DFT results

PBE predicts that monoclinic MgMnZnN3 in Cc, no. 9 has a volume of 12 Å³ per atom.
MACE-MPA-0 (machine-learned potential) predicts that trigonal ordered Zn0.5Hg0.5Se0.5Te0.5 in P3m1, no. 156 (cell parameters taken from CdHgSeTe) (remark: without LO-TO splitting) has a highest zone-center phonon of 157 cm⁻¹.
r2SCAN predicts that a sheet of PbSe (lead(II) selenide) (uniaxial strain of +1% in the sheet plane, transverse to the shortest primitive vector, no Poisson relaxation) has an ionization energy of 4.6 eV.
In experiments on SnSe (Pnma), the transverse speed of sound is 1250 m/s (ultrasonic pulse echo). In experiments on SnSe (orthorhombic distorted rock salt, Pnma), the Debye temperature is 188 K (300 K). In experiments on SnSe (α, Pnma), the longitudinal speed of sound is 2717 m/s. CHGNet 0.3.0 (machine-learned potential) predicts that rock-salt tin(II) selenide in Fm-3m, no. 225 has a longitudinal speed of sound in a polycrystal of 2.911 km/s, a transverse speed of sound in a polycrystal of 0.682 km/s and an elastic Debye temperature of 76.50 K.
optB88-vdW gives a sheet of ordered W0.5Mo0.5S1.25Se0.75 (uniaxial strain of +3.6% in the sheet plane, transverse to the shortest primitive vector, no Poisson relaxation) an electron effective mass of 0.41 electron masses.
PBE gives rhombohedral LiFe6Ge4 in R-3m, no. 166 a theoretical gap between filled and empty bands at the mesh's k-points, which can be wider than the band gap (0 if under 0.1 eV) of 0.00 eV.
PBE predicts that tetragonal ordered ZnHf0.5Zr0.5O3 in P4/mmm, no. 123 has a volume of 14 Å³ per atom.
PBEsol gives anti-La2O3-type Mg3Sb2 (under uniaxial strain of +1.6% in the [0001] direction) (remark: without LO-TO splitting) a highest zone-center phonon of 243 cm⁻¹.
PW91 predicts that tetragonal HfTaN2 in P4/mmm, no. 123 (remark: doubtful: it includes the strain energy of another functional's geometry) has a formation energy of -1.5 eV per atom.
LDA predicts that cubic Cs2TlFeF6 in Fm-3m, no. 225 (shear strain of +3.38% between the [110] and [001] directions) has a mean distance to the nearest neighbour of 2.228 Å, a shortest distance from Fe to its first shell of neighbours of 1.923 Å and a longest distance from Fe to its first shell of neighbours of 1.923 Å.
PET-MAD-S 1.6 (machine-learned potential) predicts that monoclinic Hf2Ta3C5 in C2/m, no. 12 (under uniaxial strain of -2% in the [010] direction) has a volume of 11 Å³ per atom.
In the lab, unstrained GaAs (F-43m) shows a band gap of 1.43 eV (bulk). WC predicts that zinc-blende gallium(III) arsenide in F-43m, no. 216 (-3% axial strain along [001] at fixed cross-section) (remark: doubtful: the gap is so narrow that the bands may be crossed or inverted) has a theoretical band gap of 0.1 eV.
PBE gives trigonal CoPdCu in P-3m1, no. 164 a density of states within about 0.2 eV of the Fermi level of 0.934 states/eV per atom, a spin polarisation near the Fermi level of -62.45 % and a largest spin moment on one atom of 1.741 μB.
GW (G0W0@PBE) gives α-lithium metaaluminate in R-3m, no. 166 (+1.5% (0001) biaxial strain) a theoretical smallest direct gap of 8.925 eV.
LDA gives monoclinic ZrSnSe4 in C2/m, no. 12 (under uniaxial strain of +1% in the [001] direction) (remark: doubtful) a density of states within about 0.2 eV of the Fermi level of 0.291 states/eV per atom.
SCAN predicts that K2CaC2O6 in R-3m (-1.5% biaxial strain in the (0001) plane, other dimensions held) has a theoretical band gap of 5.0 eV.
SevenNet-0 (machine-learned potential) gives monoclinic Sc4O3S3 in P2/m, no. 10 (at 8 GPa) (remark: doubtful: it relaxed to a cell whose proportions differ from the given one's by over 8%) a volume of 14 Å³ per atom.
When unstrained SnO2 (P42/mnm) is measured, the highest zone-centre phonon is 781 cm⁻¹ (Raman). r2SCAN predicts that rutile SnO2 in P42/mnm (-2% biaxial strain in the (110) plane) (remark: without LO-TO splitting) has a highest zone-center phonon of 811 cm⁻¹.
LDA gives CuSnO2 in Pm (remark: doubtful: it includes the strain energy of another functional's geometry) a formation energy of -1.0 eV per atom.
PBE predicts that orthorhombic Zr2TiVC4 in Pmmm, no. 47 has a longest distance from C to its first shell of neighbours of 2.290 Å.
PBE gives trigonal Zr2MoN3 in P-3m1, no. 164 a density of states within about 0.2 eV of the Fermi level of 0.523 states/eV per atom.
r2SCAN+rVV10 gives orthorhombic Hf4NbN5 in Immm, no. 71 a density of states within about 0.2 eV of the Fermi level of 0.336 states/eV per atom.
PBEsol predicts that a sheet of GeTe (germanium monotelluride) has an electron effective mass of 0.11 electron masses.
r2SCAN gives tetragonal Sr2SnTiO6 in I4/m, no. 87 a formation energy of -3.0 eV per atom.